Calculated properties

Compound & Symmetry & Method & Result & measured \\
\hline
BaAu2O2 & No. 141 & DFT-HSE06 & computed direct band gap 2.63 eV & - \\
Cs2LuInBr6 & No. 14 & DFT-PBE & mean atomic volume 41.3 Å^3/atom & - \\
CsFe2O4 & Cm & r2SCAN+U & mean atomic volume 18.2 Å^3/atom & - \\
Ca2ThI6 & No. 156 & r2SCAN+rVV10 & ρ_calc 5.11 g/cm3; energy above the convex hull of competing phases 30 meV per atom; cohesion energy 3.75 eV/atom & - \\
RbTcF4 & No. 15 & r2SCAN+rVV10 & formation energy -2.53 eV/atom & - \\
RaNi2GeP & No. 129 & DFT-r2SCAN & magnetic moment per atom 0.00 μ_B/atom & - \\
BaGaSiH & P63mc & DFT-r2SCAN & mean atomic volume 20.8 Å^3/atom & BaGaSiH (P3m1): volume 21.11 Å³/atom (diffraction) \\
LiAg2InF6 & No. 225 & DFT-r2SCAN & mean atomic volume 12.8 Å^3/atom & - \\